Computed values

Crystal  Symmetry  Case  Method  Computed smallest direct gap [eV]  expt.
cubic hafnium(IV) oxide  Fm-3m, cubic  -  GW (G0W0 from PBE)  5.203  HfO2 (monoclinic, P21/c): smallest direct gap 5.61 eV (powder, 300 K, diffuse reflectance)
Ba3SrTa2O9  P-3m1, trigonal  +1.6% equibiaxial strain in (11-20)  HSEsol  4.974  -
TiPBr  P3m1  -  HSE06  2.029  -
cubic barium zirconium oxide  Pm-3m, cubic  +1.6% uniaxial strain parallel to [111]  PBE0@PBE  5.919  unstrained BaZrO3 (cubic perovskite, Pm-3m): smallest direct gap 4.86 eV (UV-visible transmittance)
aluminium antimonate  P3121, trigonal  constrained to the AlAsO4 lattice  revTPSS  2.769  -
HfTiO4  P-4m2  on the lattice of HfZrO4  PBEsol+U  2.422  -
HfMoO5  I4mm  on the lattice of VMoO5  LAK  1.609  -
Li6O2ClBr  P4/mmm, tetragonal  -  r2SCAN  5.375  -